Simulation summary

DFT (r2SCAN) predicts that SrCuAs (strontium copper arsenide) in P63/mmc has a rigidity modulus of 47 GPa and an E-modulus of 112 GPa.
hybrid DFT (HSE06) gives GeO2 in Pna21 a calculated energy gap of 5.67 eV. Experimentally, GeO2 (rutile, P42/mnm) has a band gap of 4.68 eV (10 K, optical absorption).
r²SCAN+rVV10 predicts that NaCu2S2 in R-3m has a spectral width of the transparent region above the lowest plasmon frequency of 0.16 eV, a width of the photon-energy interval showing hyperbolic behaviour of 0.88 eV, a chroma √(a*² + b*²) of 17, a L* of 39, an a* of 17 and a yellowness (b*) of -3.
hybrid DFT (HSE06) predicts that Na3(N3)2F in P-3m1 (remark: without LO-TO splitting) has a highest phonon wavenumber at q = 0 (without LO–TO splitting) of 2348 cm^-1.
optB86b-vdW predicts that WMoTe4 (tungsten molybdenum telluride) in P-6m2 has an enthalpy of formation of -0.15 eV per atom.
r²SCAN+rVV10 predicts that SrLaNbO4 (strontium lanthanum niobium oxide) in I4mm has a maximum directional plasma frequency ωp,max of 3.11 eV and a plasma frequency spread Δωp (max − min) of 2.22 eV.
DFT (r2SCAN) gives Zr5ZnSb3 in P63/mcm a width of the photon-energy interval showing hyperbolic behaviour of 0.00 eV, a chroma √(a*² + b*²) of 8, a L* of 76, an a* of 1, a yellowness (b*) of 8 and a plasma energy (minimum over polarisation directions) of 2.41 eV.
PBEsol, quasi-harmonic to first order gives SrErMg2 in P4/mmm an αL (directional mean, 300 K, PBEsol) of 17.9 ppm/K, a mean linear CTE (300–1000 K, PBEsol) of 18.4 ppm/K, an average Grüneisen parameter at 300 K (PBEsol) of 1.17 and a PBEsol thermal pressure coefficient at 300 K of 1.60 MPa/K.